| Compound | Symmetry | Case | Theory | Remark | Result | experiment |
|---|---|---|---|---|---|---|
| monoclinic Tl2LaLuS4 | C2/m | - | HSE06@PBE | - | calculated Eg (direct) 2.439 eV | - |
| rhombohedral PtNi3Ge4 | R3 | - | DFT (PBEsol) | - | average volume per atom 13.5 Å³/atom | - |
| Mo6AlPt | Pm-3 | - | revPBE | - | E_form -0.18 eV per atom | - |
| α-quartz SiO2 | - | ε_[0001] = -1%, uniaxial | DFT (PBEsol) | without LO-TO splitting | highest-frequency Γ mode without LO–TO splitting 1138 cm-1 | unstrained SiO2 (P3221): highest zone-centre phonon = 1157 cm⁻¹ (1.5 K, infrared reflectivity fit) |
| monoclinic Ni3Cu4 | C2/m | ε_[010] = +1.5%, uniaxial | DFT (PBE) | - | highest spin moment of any atom 0.178 μ_B | - |
| fluorite-type CoSi2 | Fm-3m | +1.6% biaxial strain in the (001) plane | r2SCAN meta-GGA | - | average volume per atom 12.7 Å³/atom | unstrained CoSi2 (Fm-3m): volume = 12.87 Å³/atom (diffraction) |
| rhombohedral ordered GaSe0.75S0.25 | R3m | -1.6% isotropic strain within the (0001) plane | PBE+D3(BJ) | - | ΔE vs. the undeformed cell 4.814 meV per atom; average in-plane normal stress (+ tensile, − compressive) -1.980 GPa | - |
| tetragonal ordered Hf0.5Zr0.5O2 | P-4m2 | - | DFT (PBE) | doubtful: it includes the strain energy of another functional's geometry | E_form -3.48 eV per atom | - |